First-principles data

## Li2PbNb2O7 (space group I4/mmm)
MACE-MPA-0 (machine-learned potential) results
remark: without LO-TO splitting
highest zone-center phonon: 762 cm-1

## baddeleyite-type hafnium dioxide
GW (G₀W₀@PBE) results
calculated band gap: 5.6 eV
lab value: band gap 5.7 eV (monoclinic)

## Al2PN (space group P-4m2)
DFT-r2SCAN results
volume: 15 Å³/atom

## In2GaPAs2 (space group P-4m2)
DFT-PBEsol results
elastic constant C44: 41.24 GPa
Poisson's ratio (Hill average): 0.283
Vickers hardness (empirical estimate): 4.804 GPa
longitudinal speed of sound in a polycrystal: 4.477 km/s
transverse speed of sound in a polycrystal: 2.463 km/s
elastic Debye temperature: 278.3 K

## SrAgMnAs2 (space group I-4m2), keeping the SrCuMnAs2 lattice
DFT-r2SCAN results
mean distance to the nearest neighbour: 2.716 Å
mean distance from the Ag site to its 4 nearest neighbours: 2.581 Å

## ThGa (space group Pnma)
DFT-r2SCAN results
volume: 26 Å³/atom
lab value: volume 25.58 Å³/atom (diffraction)

## In2GaAlO6 (space group R3), +1% equibiaxial strain in (0001)
DFT-PBEsol results
volume: 11 Å³/atom

## CdHgSnSe4 (space group I-4)
DFT-PBE results
hole mass (harmonic mean over directions): 0.187 m_e

## spinel cadmium gallium oxide
DFT-PBEsol results
volume: 12 Å³/atom

## MgZnSi2O6 (space group C2/c)
DFT-PBEsol results
formation energy: -2.6 eV/atom

## Mo (space group Im-3m), at 2 GPa
DFT-PBEsol results
volume: 15 Å³/atom
lab value: Mo (Im-3m) at ambient pressure: volume 15.59 Å³/atom (diffraction)

## La2PtSnO6 (space group R-3)
DFT-PBE results
volume: 14 Å³/atom